First-principles data

CdMgSTe (I-4m2), at p = 6 GPa / r2SCAN / calculated E_g 0.00 eV
As2Ga5P3 (C2), -1% equibiaxial strain in (010) / LDA / calculated lowest direct bandgap 1.181 eV [measured: GaP0.6As0.4 (alloy, F-43m): smallest direct gap 2.16 eV (polycrystal, 1e+17 carriers per cm³, 300 K, electroreflectance)]
MgSc2Sn2 (P4/mbm) / PBEsol / density of states within about 0.2 eV of the Fermi energy 0.465 states/eV per atom
NbRu8 (I4/mmm) / vdW-DF / density of states within about 0.2 eV of the Fermi energy 1.171 states/eV per atom
BaLa2O2 (I4/mmm) / optPBE-vdW / formation energy -2.38 eV/atom
LiNaRaSnTe4 (I-4) / PET-MAD-S 1.6 (machine-learned potential) / K_0 22 GPa
Ni9ScY2 (R-3m), at p = 6 GPa / r2SCAN / calculated E_g 0.00 eV
MnFe3PdNi (Pm) / PBEsol / magnetic moment per atom 1.54 Bohr magnetons per atom
C16H4Cl4N4 (P-1), +0.5% equibiaxial strain in (010) / r2SCAN+D3(BJ) / longest center-to-vertex distance in the H coordination polyhedron 1.083 Å
Br2Cl2NaTl (Cm) / rev-vdW-DF2 / mean atomic volume 28.4 Å³/atom
Au3Co2Fe2Ni5 (Cm) / PBEsol / mean atomic volume 12.3 Å³/atom
AgHgIS (Pmma), (001) biaxial strain, ε_∥ = +2.4%, ε_⊥ = 0 / GW (G0W0@r2SCAN) / calculated lowest direct bandgap 2.418 eV
AlO4W (C2/m), +1.2% equibiaxial strain in (001) / MACE-MPA-0+D3(BJ) (machine-learned potential) (remark: doubtful) / mean atomic volume 10.6 Å³/atom [measured: unstrained AlO4W (C2/m): volume 9.78 Å³/atom (diffraction)]
TiCo4Al3 (I4/mmm) / PET-OMat-S (machine-learned potential) / mean atomic volume 12.0 Å³/atom
Cu3AsSe4 (P-43m) / r2SCAN / a 5.557 Å / crystal density 5.625 g/cm3 / mean nearest-neighbour (NN) spacing 2.395 Å / shortest center-to-vertex distance in the As coordination polyhedron 2.482 Å / longest center-to-vertex distance in the As coordination polyhedron 2.482 Å [measured: Cu3AsSe4 (sphalerite): density 5.61 g/cm³ (experimental)]
O3PbRu (P2_1/m), at p = 8 GPa / r2SCAN+D3(BJ) (remark: doubtful: the gap is so narrow that the bands may be inverted) / directional harmonic mean hole mass ⟨1/m_h*⟩⁻¹ 0.419 m₀
Ba2Mg2Sb2O (I4/mmm) / HSE06 / calculated E_g 0.52 eV
Al3CoTi4 (Cm) / LDA / density of states within about 0.2 eV of the Fermi energy 0.986 states/eV per atom
CrRh3 (Pmmn) / TM / density of states within about 0.2 eV of the Fermi energy 1.070 states/eV per atom
BiNb2S6 (C2/m), -1.5% equibiaxial strain in (001) / PBEsol+DMFT / largest lasting magnetic moment of any d shell in the paramagnetic regime 0.085 μ_B / maximum instantaneous local moment of a d shell 1.658 μ_B / QP mass enhancement 1.063
SSe3TaW (P-3m1), at p = 4 GPa / r2SCAN+D3(BJ) / change in cell volume -6.573 %
Zr2PdSi2 (P4/mbm) / r2SCAN / crystal density 6.762 g/cm3 / mean nearest-neighbour (NN) spacing 2.539 Å / a 6.467 Å / c 4.053 Å / shortest interatomic distance involving Pd 2.540 Å
AlCrN2Ti4 (P-6m2) / PBEsol+DMFT / largest lasting magnetic moment of any d shell in the paramagnetic regime 3.038 μ_B / maximum instantaneous local moment of a d shell 3.466 μ_B
Cd2MgTe4Zn (R3m), -1.5% equibiaxial strain in (0001) / r2SCAN / calculated lowest direct bandgap 1.358 eV